{"compound": "FeZn2InN", "space_group": "P4/mmm, no. 123", "method": "GGA-PBEsol", "remark": "not the ground state", "mean atomic volume [Å³/atom]": 13.7}
{"compound": "Mg3MoN3", "space_group": "Cmcm, no. 63", "method": "GGA-PBEsol", "mean atomic volume [Å³/atom]": 11.5}
{"compound": "SiO2", "space_group": "P1, no. 1", "system": "-1% [100] uniaxial strain", "method": "PET-OMat-S+D3(BJ) (machine-learned potential)", "mean atomic volume [Å³/atom]": 17.1, "observed": "unstrained SiO2 (P1): volume = 14.74 Å³/atom (diffraction)"}
{"compound": "CuSbTe3", "space_group": "Cmc21", "method": "HSE", "mean atomic volume [Å³/atom]": 31.3}
{"compound": "Ru4FeGa5", "space_group": "P4/mmm", "method": "PET-OMat-S (machine-learned potential)", "mean atomic volume [Å³/atom]": 13.7}
{"compound": "In3GaNAs3", "space_group": "R3m, no. 160", "system": "4 GPa", "method": "GFN1-xTB (tight binding)", "mean atomic volume [Å³/atom]": 22.3}
{"compound": "Rb2Al2Se3S", "space_group": "P1, no. 1", "system": "4 GPa", "method": "GGA-PBEsol", "mean atomic volume [Å³/atom]": 25.4}
{"compound": "C15H10O2", "space_group": "P-1, no. 2", "system": "1 GPa", "method": "r2SCAN+D3(BJ)", "mean atomic volume [Å³/atom]": 8.7, "observed": "C15H10O2 (P-1) at ambient pressure: volume = 9.78 Å³/atom (296 K, diffraction)"}